Simulation summary

When LaRu3Si2 in P6/mmm (+2% biaxial strain in the (10-10) plane) is calculated with PET-OMat-S (machine-learned potential), the mean atomic volume is 17 Å^3/atom. Experimentally, unstrained LaRu3Si2 (P63/m) has a volume of 16.55 Å³/atom (diffraction). We ran GGA-PBE on wurtzite lithium chloride and found that its mean atomic volume is 21 Å^3/atom. Experimentally, LiCl (Fm-3m) has a volume of 17.00 Å³/atom (diffraction). We ran PET-OMat-S (machine-learned potential) on tetragonal ordered PbS0.5Se0.5 in #123 (+1.2% biaxial strain in the (110) plane) and found that its mean atomic volume is 29 Å^3/atom. We ran GGA-PBE on tetragonal ordered Sn0.5Si0.5C in #115 (-0.8% uniaxial strain along [100]) and found that its mean atomic volume is 13 Å^3/atom. We ran DFT-LDA on AlGaO3 in R3c (+3.6% biaxial strain in the (0001) plane) and found that its mean atomic volume is 9 Å^3/atom. We ran GGA-PBE on TaNb3Sb4 in Cm and found that its mean atomic volume is 21 Å^3/atom. When monoclinic Tl4O3 in #11 is calculated with PBE+D3(BJ), the mean atomic volume is 20 Å^3/atom. We ran GGA-PBEsol on GeSi5 in C2/m and found that its mean atomic volume is 21 Å^3/atom.